Calculated properties

| Formula | Space group | System | Method | Remark | Result | expt. |
|---|---|---|---|---|---|---|
| LaP2O4I | P4/mmm | - | r²SCAN | - | lowest q = 0 optical phonon frequency ν_opt (minus sign if imaginary) -525.4 cm^-1 | - |
| Ca2PdRh | Fm-3m | on the lattice of Ca2PdAu | PBEsol | - | N(E) within ~0.2 eV of EF 0.413 states/eV per atom; direction-averaged Drude plasma frequency 5.014 eV; ρ × λ (directional average) 14.62 10⁻¹⁶ Ω m² | - |
| MnNbVO6 | P1 | - | HSE06 | - | maximum local spin moment 4.334 μB | - |
| PdPtNi8 | P4/m | - | LDA | - | N(E) within ~0.4 eV of EF 1.601 states/eV per atom; near-EF spin polarization -53.85 %; maximum local spin moment 0.644 μB | - |
| CaLu2SnO6 | R3 | - | PBEsol | - | elastic constant C33 189.0 GPa; elastic constant C44 66.57 GPa; Voigt-Reuss-Hill Poisson ratio ν_VRH 0.306; polycrystalline longitudinal sound velocity 5.541 km s⁻¹; transverse elastic wave velocity in the polycrystal 2.929 km s⁻¹; ΘD (elastic) 410.9 K | - |
| BaPdSnSi2 | I4mm | +3% shear strain between [001] and [110] | PBEsol | - | lowest q = 0 optical phonon frequency ν_opt (minus sign if imaginary) 84.58 cm^-1 | - |
| Rb2NiF6 | Fm-3m | - | r²SCAN | without LO-TO splitting | highest phonon wavenumber at q = 0 (without LO–TO splitting) 648 cm^-1 | - |
| ScGa2AlN4 | Pmm2 | +1% uniaxial strain along [100] | N12 | - | elastic strain energy 0.860 meV atom⁻¹; σ (uniaxial, tension positive) 2.487 GPa | - |
| Cs2AuI | P4/mmm | - | PBEsol | - | volume per atom 41 A^3/atom | - |
| TiRuCN | I-4m2 | - | PET-MAD-S 1.6 (machine-learned potential) | - | formation energy -0.4 eV/atom | - |
| Ga2Se3 (gallium(III) selenide) | Imm2 | on the lattice of Ga2S3 | LDA | - | computed energy gap 0.6 eV | unstrained Ga2Se3 (phase not stated): band gap 2.0 eV |
| LuIn2GaN4 | P3m1 | - | PBEsol | - | elastic constant C13 96.52 GPa; elastic constant C33 237.5 GPa; elastic constant C44 39.79 GPa; Voigt-Reuss-Hill Poisson ratio ν_VRH 0.337; polycrystalline longitudinal sound velocity 5.280 km s⁻¹; transverse elastic wave velocity in the polycrystal 2.619 km s⁻¹ | - |
| ordered InAs0.75P0.25 | Cm | - | B1WC | - | computed energy gap 0.6 eV | - |
| MnFeCoSn | Pmmm | - | HSE06 | doubtful: it relaxed to a cell whose proportions differ from the given one's by over 8% | total magnetic moment per atom 2.2 μ_B/atom | MnFeCoSn (F-43m): saturation moment per atom 1.025 μB (5 K, SQUID-VSM magnetometry) |
| CdAlSbSe | R3m | - | r²SCAN | - | mass density 4.868 g/cc; ⟨dNN⟩ 2.556 Å; lattice constant a 4.350 Å; cell length c 21.24 Å; d_avg (Se site to first-shell neighbours) 2.430 Å | - |
| WNi2Al | P4/mmm | - | r²SCAN | - | mass density 11.04 g/cc; ⟨dNN⟩ 2.505 Å; lattice constant a 2.709 Å; cell length c 6.730 Å; Al-site bond length averaged over the 12 nearest neighbours 2.542 Å | - |
| MgCa2F6 | P-31m | -3% uniaxial strain along [0001] | PBEsol | - | volume per atom 13 A^3/atom | - |
| LuNbO4 | F-43m | - | HSE06 | - | lowest q = 0 optical phonon frequency ν_opt (minus sign if imaginary) 55.71 cm^-1 | - |
| W3MoS3Se5 | P3m1 | at 1.5 GPa | r2SCAN+D3(BJ) | - | volume per atom 19 A^3/atom | - |
| NbVF6 | I4/mmm | +4.5% biaxial strain in the (001) plane | PBEsol | - | strain along the (001) plane normal -0.545 % | - |
| FePd2Pt | Fmmm | - | MACE-MPA-0 (machine-learned potential) | - | highest Γ-point phonon frequency of the simulation cell 222.1 cm^-1 | - |
| CdInAsS | R3m | - | r2SCAN-L | - | volume per atom 27 A^3/atom | - |
| RuLiZn2 | P4/mmm | - | HSE06 | - | elastic constant C33 169.7 GPa; elastic constant C44 103.8 GPa; Voigt-Reuss-Hill Poisson ratio ν_VRH 0.290; polycrystalline longitudinal sound velocity 5.177 km s⁻¹; transverse elastic wave velocity in the polycrystal 2.814 km s⁻¹; ΘD (elastic) 394.5 K | - |
| AuCu | Pm-3m | - | RPA@r2SCAN | - | formation energy -0.1 eV/atom | AuCu (AuCu I, P4/mmm): formation enthalpy -17.9 kJ/mol (298 K) |